Computed values

Formula, Space group, System, measured, Method, Remark, Result
monoclinic iron orthoniobate, P2/c, +1% biaxial strain in the (001) plane, -, mBJ, -, maximum atom-resolved spin moment 4.160 Bohr magnetons
Cd2Hg2S3Se, Pm, -1.5% biaxial strain in the (010) plane, -, r2SCAN meta-GGA, -, cell volume per atom 26.3 Å^3/atom
Ag2SnSbSe4, P2/m, -1.2% biaxial strain in the (001) plane, -, v2-sregTM, -, electronic density of states near the Fermi level (within about 0.2 eV) 0.210 states/eV per atom
FeIn3, P42/mnm, -, -, HSE06 hybrid DFT, "doubtful: a missing or small moment may come from starting with too little spin, or none; without LO-TO splitting", highest phonon wavenumber at q = 0 (without LO–TO splitting) 266 cm^-1
CuAg3Cd2Ge2S2Te6, P1, -, -, HSE06 hybrid DFT, -, lattice parameter a 7.500 Å; b 7.542 Å; length of lattice vector c 8.628 Å; crystal density 5.697 g/cc; avg. NN distance rNN 2.495 Å; d_min(Cd–first shell) 2.638 Å
delafossite silver indium oxide, R-3m, -, -, r2SCAN meta-GGA, -, elastic stiffness coefficient c33 322.6 GPa; elastic stiffness coefficient c44 8.57 GPa; νH 0.389
FeRu5Si4, P4/mmm, -, -, r2SCAN+rVV10, not the ground state; doubtful, electronic density of states near the Fermi level (within about 0.2 eV) 0.212 states/eV per atom
YCo, Cmcm, -, -, DFT (PBEsol), -, electronic density of states near the Fermi level (within about 0.2 eV) 1.037 states/eV per atom; average vF 1.650 10⁵ m/s; modulus of rigidity (Hill average) 30.89 GPa; Hill Young's modulus EH 81.89 GPa; νH 0.326; longitudinal wave velocity of the polycrystalline aggregate 4.326 km/s
ZrTa5B6, C2/m, +2% biaxial strain in the (001) plane, -, DFT (PBEsol), -, electronic density of states near the Fermi level (within about 0.4 eV) 0.212 states/eV per atom; elastic strain energy 14.08 meV per atom; mean in-plane stress (negative in compression) 9.244 GPa
Fe7Pt, P4/mmm, -, -, EAM (force field), without LO-TO splitting, highest phonon wavenumber at q = 0 (without LO–TO splitting) 325 cm^-1
V2Ni3, Cmcm, -, -, r2SCAN meta-GGA, -, cell volume per atom 11.5 Å^3/atom
CoCu6Al, P4/mmm, -, -, EAM (force field), -, modulus of rigidity (Hill average) 28.00 GPa; Hill Young's modulus EH 76.44 GPa; νH 0.365; longitudinal wave velocity of the polycrystalline aggregate 4.099 km/s; polycrystalline transverse sound velocity 1.891 km/s; Debye temperature from elastic constants 274.1 K
IrCo5Ni4, P3m1, -, -, TM, -, magnetic moment per atom 1.15 μB/atom
AgInGa5, P4/mmm, +2.4% biaxial strain in the (110) plane, -, PBEsol+D3(BJ)+SOC, -, electronic density of states near the Fermi level (within about 0.2 eV) 0.361 states/eV per atom
PbH4, C2/c, -, -, G0W0+BSE, -, BSE refractive index at 589 nm 1.888
TaSn2S6, R-3, -, -, rVV10, -, electronic density of states near the Fermi level (within about 0.2 eV) 0.256 states/eV per atom
Hf3Mo2C2N3, R3m, at 5 GPa, -, r2SCAN meta-GGA, -, volumetric change -1.920 %
ZnCdMnNbO6, P1, spins alternating (010) planes, -, r2SCAN meta-GGA, -, crystal density 6.196 g/cc; avg. NN distance rNN 1.948 Å
Mg2ZrTiO6, R3, "+2.4% biaxial strain in the (11-20) plane, other dimensions held", -, rigid-ion Morse (force field), -, elastic strain energy 16.74 meV per atom; mean in-plane stress (negative in compression) 9.565 GPa
Ca2IrGaO6, C2/m, "+1.5% biaxial strain in the (010) plane, other dimensions held", -, r2SCAN meta-GGA, -, magnetic moment per atom 0.20 μB/atom
Ta3Pd, Cmcm, -, -, DFT (PBEsol), -, electronic density of states near the Fermi level (within about 0.2 eV) 0.857 states/eV per atom; modulus of rigidity (Hill average) 68.59 GPa; Hill Young's modulus EH 185.9 GPa; νH 0.355; longitudinal wave velocity of the polycrystalline aggregate 4.371 km/s; polycrystalline transverse sound velocity 2.071 km/s
ordered In0.5Al0.5Te, I4/mcm, -, -, DFT-LDA, doubtful: it includes the strain energy of another functional's geometry, formation enthalpy -0.31 eV atom⁻¹
Bi2FeAlO6, P4/mmm, -, -, r2SCAN meta-GGA, -, lattice parameter a 5.413 Å; length of lattice vector c 3.839 Å; crystal density 8.810 g/cc; avg. NN distance rNN 2.045 Å
fluorite-type AuIn2, -, -, volume 22.91 Å³/atom (diffraction), DFT (PBEsol), -, cell volume per atom 23.3 Å^3/atom
Fe4PtNi, Cmmm, -1.6% biaxial strain in the (001) plane, -, DFT (PBEsol), -, lattice parameter a 3.495 Å; b 11.05 Å; length of lattice vector c 3.659 Å; crystal density 11.21 g/cc; avg. NN distance rNN 2.526 Å; d_min(Ni–first shell) 2.530 Å
Ti4AlC2S, P-6m2, -, -, DFT (PBEsol), -, formation enthalpy -1.07 eV atom⁻¹
NbMoW2Ru4Co8, I4mm, at 7.5 GPa, -, PBEsol+DMFT, -, largest local d moment surviving at long times in the paramagnet 0.191 Bohr magnetons; largest instantaneous d-electron local moment 1.760 Bohr magnetons; quasi-particle mass in units of the bare band mass 1.358
ZnIn4P4Se, R3m, -, -, SevenNet-0 (machine-learned potential), without LO-TO splitting, highest phonon wavenumber at q = 0 (without LO–TO splitting) 334 cm^-1
chalcopyrite CdSiAs2, I-42d, -, formation enthalpy -74.5 kJ/mol, PET-MAD-S 1.6 (machine-learned potential), -, formation enthalpy -0.20 eV atom⁻¹
RbYIn2Br6, R3, on the lattice of RbYIn2Cl6, -, GW (G0W0 from r2SCAN), -, computed lowest direct band-gap energy E_dir 4.907 eV
BNH5Cl, Cmc21, -, -, HSE06+BSE, -, median of the energy distribution of optical transitions 9.181 eV
La2Hf2O5Se2, I4/mmm, -1.5% biaxial strain in the (001) plane, -, r2SCAN meta-GGA, -, lattice parameter a 3.990 Å; length of lattice vector c 25.19 Å; crystal density 7.227 g/cc; avg. NN distance rNN 2.294 Å; d_min(Hf–first shell) 1.928 Å; d_max from Hf to its first coordination shell 2.066 Å